When cubic perovskite potassium metaniobate is calculated with r²SCAN, the volume is 12.8 Å³ per atom. In experiments on KNbO3 (P4mm), the volume is 12.98 Å³/atom (diffraction). When ClHg27S26 (space group F-43m, no. 216) is calculated with HSE06, the volume is 26.3 Å³ per atom.